scheelite-type hafnium silicate in I4₁/a, -1.2% biaxial strain in the (110) plane by HSE06 hybrid DFT -> calculated band gap 6.7 eV; vs experiment: unstrained HfSiO4 (amorphous): band gap = 6.0 eV
L12 Ni3Co in Pm-3m, +0.8% biaxial strain in the (001) plane by HSE06 hybrid DFT -> calculated band gap 0.0 eV
PdPtTe₂ in Pmmm by HSE06 hybrid DFT -> calculated band gap 0.0 eV
PtPbF₆ in R3̄, on the lattice of PdPbF6 by HSE12s (remark: doubtful: it relaxed to a cell whose proportions differ from the given one's by over 8%) -> calculated band gap 4.8 eV
GaIn₃As₄ in P3̄m1 by HSE12s -> calculated band gap 0.0 eV; vs experiment: In0.75Ga0.25As (alloy, F-43m): band gap = 0.57 eV (12 K, band-to-band photoluminescence peak)
Nb₄C₃N in Cmmm by r2SCAN meta-GGA -> calculated band gap 0.0 eV
SnGe in P3m1, at 4.5 GPa by HSE12s -> calculated band gap 0.0 eV
Hf2TiTe6 in P-3m1 by vdW-DF-cx -> calculated band gap 0.0 eV
LaNiRuSn₂ in I4̄m2 by HSE06 hybrid DFT -> calculated band gap 0.0 eV
MgHg₃ZnTe₅ in R3m by HISS -> calculated band gap 0.9 eV
Ge2MgS2Te in P3m1 by HSEsol+SOC -> calculated band gap 0.6 eV
Hf4ZnP in I422 by DFT (PBEsol) -> calculated band gap 0.0 eV